Computed values

r2SCAN gives tetragonal TiAu4 (110) in I4/m (9.1 Å thick) a mean density of states in a window of roughly ±0.2 eV centred on EF of 0.699 states/eV per atom.
PET-OMat-S (machine-learned potential) predicts that the (111) surface of Pd in Fm-3m (6.8 Å film) has a γ_surf of 1.28 J/m^2. In the lab, Pd (fcc, Fm-3m) shows a mean surface energy of 2.1 J/m².
HSE06 gives hexagonal ordered Ge0.75Si0.25 (10-10) in P63mc (H-terminated 10.3 Å slab) a valence band maximum below the vacuum level of 4.84 eV.
PBEsol gives a Zn atom occupying a Li lattice site (Zn_Li) in tetragonal Li6CoCl8 in I4/mmm (1-in-12 replacement) a length of lattice vector a of 7.147 Å, a c lattice constant of 10.07 Å, a mean distance between the dopant and its 6 nearest neighbours of 2.451 Å and a volumetric strain based on volume per atom of -0.053 %.
PBEsol predicts that cubic Si7C in P-43m has a V/N of 17.2 Å^3/atom.
AM05 predicts that A15 Mo3Ge has a mean density of states in a window of roughly ±0.4 eV centred on EF of 0.495 states/eV per atom.
PBEsol predicts that rhombohedral Al2CS (11-20) in R3m (8.5 Å thick) has a work function of 4.04 eV.
PBEsol gives La substituting for Ta in BaTaO3 in R-3m (under -2% of biaxial strain in the (111) plane, 14.3% La) a length of lattice vector a of 5.650 Å, a c lattice constant of 7.468 Å, a mean distance between the dopant and its 6 nearest neighbours of 2.271 Å and a volumetric strain based on volume per atom of 3.829 %.
LDA gives TaVN2 in P-6 a mean density of states in a window of roughly ±0.4 eV centred on EF of 0.239 states/eV per atom.
PBEsol gives a N atom occupying a B lattice site (N_B) in CrB-type niobium monoboride (1-in-14 replacement) a length of lattice vector a of 3.243 Å, a lattice constant b of 8.877 Å, a c lattice constant of 3.144 Å, a mean distance between the dopant and its 2 nearest neighbours of 2.061 Å and a volumetric strain based on volume per atom of 0.783 %.
r2SCAN predicts that tetragonal ordered Zn0.5Cd0.5O in P-4m2 has a θD from the mean sound velocity of 281.1 K.
PBEsol predicts that the (001) surface of KCl (potassium chloride) (6.2 Å thick) has a conduction band minimum below the vacuum level of 1.23 eV. Experiment gives KCl (Fm-3m) an electron affinity of 0.6 eV (published photoelectric threshold minus luminescence-excitation gap).
PBE gives WC-type molybdenum mononitride (11-20) (4.3 Å thick) a γ_surf of 1.98 J/m^2.
r2SCAN predicts that orthorhombic HfSnO4 (100) in Cmmm (6.8 Å thick) has a calculated band gap of 2.32 eV.
PET-OMAD-S (machine-learned potential) predicts that rock-salt TiN in Fm-3m has a formation energy of -1.97 eV per atom. Measurements on TiN (Fm-3m) find a formation enthalpy of -334 kJ/mol.
PBEsol predicts that monoclinic Al2B3P5 in Cm has a length of lattice vector a of 11.63 Å, a lattice constant b of 3.414 Å and a c lattice constant of 8.501 Å.
HSE06@PBE gives a sheet of SnGeS2 in Pmc21 (1 layer) a calculated band gap of 2.06 eV.
MACE-MPA-0 (machine-learned potential) gives a neutral Hf interstitial in HfZrCN in R3m (28-atom cell, from the pure elements) an E_f of 10.25 eV.
r2SCAN predicts that monoclinic ordered Sc0.6In0.4N (100) in C2/m (13.8 Å thick) has a calculated band gap of 0.00 eV.
BLYP predicts that Au substituting for Mg (next to 3 S and 1 Se) in Mg3S2Se in P3m1 (1 in 12) (remark: doubtful) has a total spin moment per cell of 0.960 μ_B and a highest spin moment of any atom of 0.283 μ_B.
LDA predicts that rhombohedral CoNiSi4 (11-20) in R-3m (7.5 Å thick) has a γ_surf of 1.85 J/m^2.
LDA gives monoclinic SnPbGe2Se4 in Pm (remark: doubtful: the gap is so narrow that the bands may be inverted) a directionally averaged hole effective mass (harmonic mean) of 0.236 mₑ.
HSE06 predicts that the (001) surface of rock-salt PbTe in Fm-3m (16.1 Å film) has a valence band maximum below the vacuum level of 4.77 eV. When PbTe (Fm-3m) is measured, the ionisation energy is 5 eV (photoemission threshold).
PBEsol predicts that triclinic ordered Sn0.5Ge0.25Si0.25O2 in P-1 has a directionally averaged hole effective mass (harmonic mean) of 1.421 mₑ and a mixing enthalpy with respect to C2/m Ge3SiO8 and C2/m Sn3SiO8 of 12.53 meV atom⁻¹.
PBE+rVV10L predicts that an ultrathin sheet of 3R-molybdenum disulfide (number of layers: 2) has a conduction band minimum below the vacuum level of 4.27 eV. Experiment gives MoS2 (P63/mmc) an electron affinity of 4 eV.
MACE-MPA-0 (machine-learned potential) gives a neutral Mo vacancy in MoRu in P-6m2 (under +1.6% of biaxial strain in the (0001) plane, 36-atom cell, Mo-rich) an E_f of 2.00 eV.
B3LYP predicts that In2Ga2AlP4As in Cm has a calculated band gap of 2.18 eV.
rigid-ion Morse (force field) predicts that rhombohedral Co2TiSnO6 in R3 has an elastic stiffness constant C44 of 44.84 GPa and a highest zone-center phonon frequency of the computed cell of 765.4 cm^-1.
LDA predicts that tetragonal ordered Sc0.75In0.25N (110) in P4/mmm (11.4 Å thick) has a valence band maximum below the vacuum level of 4.12 eV.
PBEsol gives a (110) film of RuNiSi2 (about 8 Å thick, with Ir for the outermost Ru) a mean density of states in a window of roughly ±0.2 eV centred on EF of 0.492 states/eV per atom.
revPBE+D3 gives a neutral Te-site vacancy (V_Te) in wurtzite magnesium telluride in P63mc (supercell size: 36 atoms, chemical potential limit: Mg-rich) (remark: doubtful: it includes the strain energy of another functional's geometry) an E_f of 2.15 eV.
PBEsol gives the (11-20) surface of LaNi2Si in R-3m (4.0 Å film) a mean density of states in a window of roughly ±0.2 eV centred on EF of 0.957 states/eV per atom.